Computed values

rigid-ion Morse (force field) predicts that SnZr2Ba3O9 (space group P4/mmm, no. 123) has an elastic constant C44 of 87.12 GPa, a Poisson's ratio (Hill average) of 0.254, a longitudinal speed of sound in a polycrystal of 6.851 km/s, a transverse speed of sound in a polycrystal of 3.934 km/s and an elastic Debye temperature of 532.9 K.
GFN1-xTB (tight binding) gives ordered AlP0.5As0.5 (space group R3m, no. 160) an elastic constant C44 of 29.33 GPa, a Poisson's ratio (Hill average) of 0.290, a Vickers hardness (empirical estimate) of 5.067 GPa, a longitudinal speed of sound in a polycrystal of 6.055 km/s, a transverse speed of sound in a polycrystal of 3.294 km/s and an elastic Debye temperature of 393.7 K.
DFT (PBE) predicts that rock-salt ZrN (space group Fm-3m) has an elastic constant C44 of 115.8 GPa, a Poisson's ratio (Hill average) of 0.255, a longitudinal speed of sound in a polycrystal of 7.875 km/s, a transverse speed of sound in a polycrystal of 4.519 km/s and an elastic Debye temperature of 650.2 K. In experiments on ZrN (Fm-3m), the C44 is 138 GPa (rock salt), the Poisson's ratio is 0.25 and the Debye temperature is 515 K (calorimetric, heat capacity).
PET-OMat-S (machine-learned potential) predicts that CuCo (space group P-6m2, no. 187) has an elastic constant C44 of 48.83 GPa.
SevenNet-0 (machine-learned potential) gives Sr2TiN2Br2 (space group I4/mmm) (remark: doubtful: it relaxed to a cell whose proportions differ from the given one's by over 8%) an elastic constant C44 of 13.96 GPa, a Poisson's ratio (Hill average) of 0.202, a longitudinal speed of sound in a polycrystal of 3.478 km/s, a transverse speed of sound in a polycrystal of 2.126 km/s and an elastic Debye temperature of 253.4 K.
DFT-LDA predicts that NaCl-type HgSe has an elastic constant C44 of 21.55 GPa, a Poisson's ratio (Hill average) of 0.359, a longitudinal speed of sound in a polycrystal of 3.309 km/s, a transverse speed of sound in a polycrystal of 1.552 km/s and an elastic Debye temperature of 185.2 K. In experiments on HgSe (F-43m), the Poisson's ratio is 0.361 (isotropic average of measured elastic constants) and the Debye temperature is 151 K (from elastic constants, 10 MHz pulse-echo elastic constants).
MACE-MPA-0 (machine-learned potential) gives In2BP2As (space group I-4m2, no. 119) an elastic constant C44 of 14.67 GPa, a Poisson's ratio (Hill average) of 0.390, a Vickers hardness (empirical estimate) of 2.488 GPa, a longitudinal speed of sound in a polycrystal of 4.346 km/s, a transverse speed of sound in a polycrystal of 1.849 km/s and an elastic Debye temperature of 223.2 K.
DFT-LDA predicts that GeBi2STe3 (space group R3m, no. 160) has an elastic constant C44 of 37.00 GPa and a Poisson's ratio (Hill average) of 0.245.
PET-MAD-S 1.6 (machine-learned potential) gives Ag2FBr (space group R-3m, no. 166) an elastic constant C44 of 11.15 GPa, a Poisson's ratio (Hill average) of 0.402, a longitudinal speed of sound in a polycrystal of 3.097 km/s, a transverse speed of sound in a polycrystal of 1.251 km/s and an elastic Debye temperature of 158.8 K.
DFT (PBEsol) gives fluorite TiO2 (space group Fm-3m) an elastic constant C44 of 33.34 GPa and a Poisson's ratio (Hill average) of 0.351. In the lab, TiO2 (rutile, P42/mnm) shows a Poisson's ratio of 0.28.
SevenNet-l3i5+D3(BJ) (machine-learned potential) predicts that ScTlZnO4 (space group R3m, no. 160) has an elastic constant C44 of 39.79 GPa, a Poisson's ratio (Hill average) of 0.361, a longitudinal speed of sound in a polycrystal of 5.327 km/s, a transverse speed of sound in a polycrystal of 2.484 km/s and an elastic Debye temperature of 350.2 K.
PET-OMat-S (machine-learned potential) gives TaRuBa2O6 (space group P4/mmm, no. 123) an elastic constant C44 of 80.94 GPa, a Poisson's ratio (Hill average) of 0.266, a longitudinal speed of sound in a polycrystal of 5.910 km/s, a transverse speed of sound in a polycrystal of 3.338 km/s and an elastic Debye temperature of 461.1 K.
DFT-LDA predicts that B2 ZnAu (space group Pm-3m, no. 221) has an elastic constant C44 of 59.44 GPa and a Poisson's ratio (Hill average) of 0.419. In the lab, it shows a C44 of 66.6 GPa (single crystal, 0 K, resonant ultrasound spectroscopy).
SevenNet-0 (machine-learned potential) predicts that Ge2Si3C3Sn2 (space group R3m, no. 160) has an elastic constant C44 of 2.13 GPa.
CHGNet 0.3.0 (machine-learned potential) gives WSiO4 (space group P-42_1m, no. 113) an elastic constant C44 of 60.00 GPa, a Poisson's ratio (Hill average) of 0.343, a longitudinal speed of sound in a polycrystal of 6.598 km/s, a transverse speed of sound in a polycrystal of 3.227 km/s and an elastic Debye temperature of 499.3 K.
PET-OMAD-S (machine-learned potential) predicts that Ga2MgP2 (space group P6_3/mmc, no. 194) has an elastic constant C44 of 33.47 GPa, a Poisson's ratio (Hill average) of 0.256, a longitudinal speed of sound in a polycrystal of 5.611 km/s, a transverse speed of sound in a polycrystal of 3.215 km/s and an elastic Debye temperature of 398.3 K.
DFT (PBE) predicts that ordered Ga0.5Al0.5P0.5Sb0.5 (space group P3m1, no. 156) (fixed GaAlAsSb cell) has an elastic constant C44 of 27.42 GPa.
PET-OMat-S (machine-learned potential) gives ordered Ga0.2In0.8N (space group R3m, no. 160) an elastic constant C44 of 51.53 GPa.
revPBE+D3(BJ) gives wurtzite CdO (remark: doubtful) an elastic constant C44 of 15.58 GPa, a Poisson's ratio (Hill average) of 0.430, a longitudinal speed of sound in a polycrystal of 4.165 km/s, a transverse speed of sound in a polycrystal of 1.458 km/s and an elastic Debye temperature of 192.7 K. When CdO (cubic, Fm-3m) is measured, the Debye temperature is 415 K.
SevenNet-0 (machine-learned potential) gives CuCoHf2 (space group P4/mmm, no. 123) an elastic constant C44 of 22.63 GPa, a Poisson's ratio (Hill average) of 0.427, a longitudinal speed of sound in a polycrystal of 3.694 km/s, a transverse speed of sound in a polycrystal of 1.318 km/s and an elastic Debye temperature of 176.3 K.
DFT-LDA gives Ca2HgSb (space group Fm-3m) an elastic constant C44 of 31.06 GPa, a Poisson's ratio (Hill average) of 0.353, a longitudinal speed of sound in a polycrystal of 3.347 km/s, a transverse speed of sound in a polycrystal of 1.595 km/s and an elastic Debye temperature of 182.1 K.
PET-OMat-S (machine-learned potential) gives CoCrSr2O6 (space group P4/mmm, no. 123) an elastic constant C44 of 97.65 GPa, a Poisson's ratio (Hill average) of 0.282, a longitudinal speed of sound in a polycrystal of 6.239 km/s, a transverse speed of sound in a polycrystal of 3.436 km/s and an elastic Debye temperature of 504.1 K.
DFT (PBEsol) gives AlIn6P3Sb4 (space group R3m, no. 160) (remark: doubtful) an elastic constant C44 of 21.08 GPa, a Poisson's ratio (Hill average) of 0.320, a Vickers hardness (empirical estimate) of 3.190 GPa, a longitudinal speed of sound in a polycrystal of 3.931 km/s, a transverse speed of sound in a polycrystal of 2.022 km/s and an elastic Debye temperature of 217.6 K.
MACE-MPA-0 (machine-learned potential) gives AlGa2LuO6 (space group R3, no. 146) an elastic constant C44 of 74.10 GPa, a Poisson's ratio (Hill average) of 0.305, a longitudinal speed of sound in a polycrystal of 6.380 km/s, a transverse speed of sound in a polycrystal of 3.381 km/s and an elastic Debye temperature of 515.1 K.
DFT (PBEsol) predicts that BiCoTi (space group F-43m, no. 216) has an elastic constant C44 of 48.39 GPa, a Poisson's ratio (Hill average) of 0.310, a longitudinal speed of sound in a polycrystal of 4.674 km/s, a transverse speed of sound in a polycrystal of 2.451 km/s and an elastic Debye temperature of 314.1 K.
SevenNet-0 (machine-learned potential) gives TaVCN (space group P3m1, no. 156) an elastic constant C44 of 45.61 GPa.
PET-MAD-S 1.6+D3(BJ) (machine-learned potential) gives Au3CsAsCl (space group P3m1, no. 156) (remark: doubtful: it relaxed to a cell whose proportions differ from the given one's by over 8%) an elastic constant C44 of 10.63 GPa.
MACE-MPA-0 (machine-learned potential) predicts that SnNbSr2O6 (space group P4/m, no. 83) has an elastic constant C44 of 67.02 GPa, a Poisson's ratio (Hill average) of 0.263, a longitudinal speed of sound in a polycrystal of 6.123 km/s, a transverse speed of sound in a polycrystal of 3.472 km/s and an elastic Debye temperature of 479.6 K.
MACE-MPA-0 (machine-learned potential) predicts that Fe2Ba3O5S (space group P4/mmm, no. 123) has an elastic constant C44 of 14.67 GPa, a Poisson's ratio (Hill average) of 0.326, a longitudinal speed of sound in a polycrystal of 4.579 km/s, a transverse speed of sound in a polycrystal of 2.326 km/s and an elastic Debye temperature of 301.3 K.
MACE-MPA-0 (machine-learned potential) gives WC-type TaC (space group P-6m2) an elastic constant C44 of 39.76 GPa, a Poisson's ratio (Hill average) of 0.366, a longitudinal speed of sound in a polycrystal of 5.513 km/s, a transverse speed of sound in a polycrystal of 2.536 km/s and an elastic Debye temperature of 375.7 K. In experiments on TaC (Fm-3m), the Poisson's ratio is 0.24 (experiment of Brown et al. 1966). In experiments on TaC (NaCl type, Fm-3m), the Debye temperature is 572 K (from elastic constants).
PET-OMat-S (machine-learned potential) gives Sn4CdPdY2 (space group P4/mmm, no. 123) an elastic constant C44 of 23.75 GPa.
GFN1-xTB (tight binding) predicts that Ga2CdO4 (space group R3m, no. 160) (remark: doubtful: the cell is unstable against strain in DFT) has an elastic constant C44 of 7.50 GPa, a Poisson's ratio (Hill average) of 0.396, a longitudinal speed of sound in a polycrystal of 3.459 km/s, a transverse speed of sound in a polycrystal of 1.437 km/s and an elastic Debye temperature of 203.7 K.